At the r2SCAN level, B3 In1 Mg2 in #12 shows a heat of formation of -0.14 eV atom⁻¹.

According to the learned potential PET-MAD, at its own relaxed structure and not DFT's, RhPdPbSb in P3m1 has a V0 (MLIP-relaxed structure) of 20.61 Å3/atom, an E_f (MLIP energies, MLIP-relaxed geometries) of -0.354 eV atom⁻¹ and a formation energy with respect to competing phases, with relaxations and energies from the same ML interatomic potential of 47 meV/atom.

According to an independent-particle absorption spectrum (r2SCAN, shifted to HSE06's gap), cubic BAs in #216 (gap: HSE06, wavelength: 589, thickness: 500) has a calculated absorption onset offset E_onset − Eg of 2.28 eV, a refractive index n (λ = 589 nm) of 3.06 and a double refraction for 589 nm light of 0.000. When it is measured, the refractive index is 3.04 (at 908 nm, Fabry-Perot interference).

According to PBE, YCd3 in Pm-3m has an atomic volume of 24.3 Å3/atom. Experimentally, YCd3 (Fm-3m) has a volume of 25.45 Å³/atom (diffraction).

At the a learned potential, Reuss's bound at 300 K, on a structure that the potential relaxed and DFT didn't level, Os1 Sb1 V14 in #221 shows a Reuss bulk modulus at room temperature from a machine-learning interatomic potential of 177.4 GPa.

According to HSE06, Cl6 Cu1 Ho1 Sn1 in #148 (remark: 4f levels left out) has a calculated bandgap energy of 4.30 eV.

At the r2SCAN+rVV10 level, Ir3 Y5 in #193 shows a total magnetic moment per atom of 0.00 Bohr magnetons per atom.

At the r2SCAN level, Na1 Pd1 Sb1 in #216 shows a total magnetic moment per atom of 0.00 Bohr magnetons per atom.

At the r2SCAN+rVV10 level, AgScS2 in R-3m shows a static dielectric constant ε0 of 25.4.

According to vdW-DF3-opt2, Bi2 Cd1 O6 Pb1 in #148 has a total magnetic moment per atom of 0.00 Bohr magnetons per atom.

At the r2SCAN level, Li2Si6O13 in Cc shows an ε_inf of 2.22.

At the r2SCAN level, CsCl-type LiAg in Pm-3m shows a heat of formation of -0.16 eV atom⁻¹.

At the HSE06 level, HfNF in P21/c shows a heat of formation of -2.70 eV atom⁻¹.

At the r2SCAN level, SrIrN in P4/mmm shows a photon-energy span of the optically clear window above the lowest-lying plasmon mode of 0.00 eV, a hyperbolic bandwidth of 0.13 eV, a metric chroma (C*) of 5, a L* value of 77, an a* (+ red, − green) of -1 and a b* component in CIE L*a*b* color space of 5.

At the r2SCAN level, In1 Li1 Pd4 Si1 in #123 shows a r2SCAN square-wire resistivity ρ (w = 8 nm, T = 300 K) of 16.7 μΩ cm.

According to r2SCAN+rVV10, Rb3BiO4 in Pmn21 has a volumetric mass density of 4.82 g/cc and a cohesive energy of 3.46 eV atom⁻¹.

At the r2SCAN level, S1 Se1 Ta5 in #107 shows a volumetric mass density of 13.11 g/cc, a cohesive energy of 6.98 eV atom⁻¹ and a DOS at the Fermi level of 0.613 per eV per atom.

According to r2SCAN, VMnCo3Sn in C2/m has a heat of formation of -0.16 eV atom⁻¹.

At the r2SCAN level, O8 Pb3 V2 in #15 shows a total magnetic moment per atom of 0.00 Bohr magnetons per atom.

According to r2SCAN+rVV10, Na1 S2 Sb1 in #9 has an electron band mass of 0.35 mₑ.

According to r2SCAN+rVV10, Ag1 Al1 Ge1 Te4 in #82 has an atomic volume of 30.9 Å3/atom.

According to PBEsol, Mg1 Pd4 Pt1 Se1 in #123 (wavelength: 633, thickness: 10) has a volume-normalized absorption cross-section of a small spherical particle in water, averaged over λ = 400–700 nm of 16.8 μm² per μm³, a volume-normalized absorption cross-section of a small spherical particle in water, averaged over λ = 700–1350 nm of 2.8 μm² per μm³ and a mean imaginary relative permittivity ε″ due to interband transitions in the 800–2500 nm range of 53.1.

According to r2SCAN, Ir1 K2 Pd3 Te4 in #115 (wavelength: 633, thickness: 10) has a minimum plasma energy over polarizations of 2.66 eV, a principal plasma energy ratio ħω_p,mid/ħω_p,max of 1, a photon-energy span of the optically clear window above the lowest-lying plasmon mode of 0.00 eV, a reflectance R at λ = 633 nm of 21 %, a localized surface plasmon resonance quality factor −ε1/ε2 at 633 nm of 0.00 and a L* value of 54.

According to phonons alone in PBEsol, at 300 K, Cu2 P2 Zr1 in #164 has an electronic mean free path ℓ at room temperature of 19.8 nm.

According to r2SCAN, B4 Be1 Ni4 in #115 has a heat of formation of -0.20 eV atom⁻¹.

According to PBEsol, Ac1 Pt3 in #221 has a volumetric mass density of 17.59 g/cc and a DOS at the Fermi level of 0.62 per eV per atom.

According to Boltzmann equation in PET-OMat, on a structure that the potential relaxed and DFT didn't, Ce1 O3 Sr1 in #62 (temperature: 300) has a relative coherence contribution to the lattice thermal conductivity at room temperature (BTE, machine-learned potential) of 23 %, a four-phonon scattering rate normalized to the total rate for heat-carrying phonons at room temperature (BTE with MLP force constants) of 14 % and a thermal-conductivity-weighted median phonon mean free path at room temperature from the BTE with a machine-learning interatomic potential of 13.4 nm.

At the r2SCAN+rVV10 level, Hg4 Nb3 S6 in #189 shows an atomic volume of 20.0 Å3/atom.

At the derived from perturbation theory for the dielectric response (r2SCAN) level, K4HfTe3Br2 in Cmcm shows a greatest of the three principal refractive indices of 2.86 and a largest principal value of Z*(Hf) of 10.39 e.

According to r2SCAN+rVV10, Cs1 Sb1 Te3 Zn1 in #63 has an atomic volume of 35.2 Å3/atom.

According to PBEsol, Cu2 Ge1 Sb1 Sr1 in #129 has an atomic volume of 19.7 Å3/atom.

At the r2SCAN level, Au1 Mg2 Sr1 in #63 shows an atomic volume of 26.2 Å3/atom.